DFT results

PBEsol predicts that HgTe in P3221 (+1.5% biaxial strain in the (0001) plane) has a lowest optical-branch frequency at the BZ center (negative for an imaginary mode) of 21.09 cm-1.

r²SCAN gives SnSi4CGe4 in Cm, no. 8 (+1.6% biaxial strain in the (001) plane) a length of lattice vector a of 13.01 Å, a b of 3.855 Å, a cell parameter along the c axis of 9.369 Å, a D_calc of 4.373 g/cc, a mean nearest-neighbor separation of 2.252 Å and a minimum distance from Sn to its nearest neighbors of 2.259 Å.

r²SCAN gives ordered PtPdGe0.5Si1.5 in Pm, no. 6 a minimum distance from Pt to its nearest neighbors of 2.411 Å and a maximum first-shell Pt–neighbour separation r_max of 3.041 Å.

WC predicts that an isolated sheet of hafnium oxide (HfO2) has a harmonic mean of the directional hole effective masses of 1.637 m_e.

CHGNet 0.3.0 (machine-learned potential) predicts that Sn3Si4Ge7 in R3m, no. 160 (+0.5% biaxial strain in the (0001) plane) (remark: doubtful: it relaxed to a cell whose proportions differ from the given one's by over 8%) has an energy relative to the unstrained structure of 0.275 meV/atom and a direction-averaged in-plane stress σip (positive for tension) of 0.230 GPa.

In the lab, GeO2 (P3121) shows a volume of 13.53 Å³/atom (diffraction). LDA gives quartz-type GeO2 an average volume per atom of 13 Å³/atom.

PBEsol gives AgBF4 in Cmcm, no. 63 a ΔHf of -2.3 eV per atom.

PBE predicts that cubic perovskite RbMnF3 in Pm-3m (+3% uniaxial strain along [110]) has a largest local magnetic moment (spin contribution) of 4.791 Bohr magnetons.

PBEsol gives tungsten molybdenum silicide (W2MoSi6) in C222, no. 21 (-2% biaxial strain in the (001) plane) an average volume per atom of 13 Å³/atom.

PBE predicts that NiTeSe in P3m1, no. 156 (+2% uniaxial strain along [0001], other dimensions held) has a calculated energy band gap of 0.0 eV.

As measured, unstrained SiC (3C (zinc blende), F-43m) has a highest zone-centre phonon of 797.5 cm⁻¹ (292 K, FTIR reflectance). PET-MAD-S 1.6 (machine-learned potential) predicts that rock-salt SiC (+3% biaxial strain in the (001) plane) (remark: without LO-TO splitting) has a highest-frequency Γ mode without LO–TO splitting of 535 cm-1.

SevenNet-0 (machine-learned potential) gives InGaAlAs3 in Cm (remark: without LO-TO splitting) a highest-frequency Γ mode without LO–TO splitting of 302 cm-1.

PBEsol gives tetragonal YOCl (-1.5% biaxial strain in the (001) plane) (remark: without LO-TO splitting) a highest-frequency Γ mode without LO–TO splitting of 541 cm-1.

PBE+U predicts that Eu3Ag6Pb5 intermetallic in Pmmn, no. 59 has a ΔHf of -0.2 eV per atom.

PET-OMAD-S (machine-learned potential) gives Pt3Hg in Pm-3m (+1.6% biaxial strain in the (111) plane, other dimensions held) (remark: without LO-TO splitting) a highest-frequency Γ mode without LO–TO splitting of 162 cm-1.

PBEsol predicts that barium tin sulfide (BaSnS2) in P21/c, no. 14 (-1% uniaxial strain along [010]) has an effective mass of electrons of 0.34 m_e.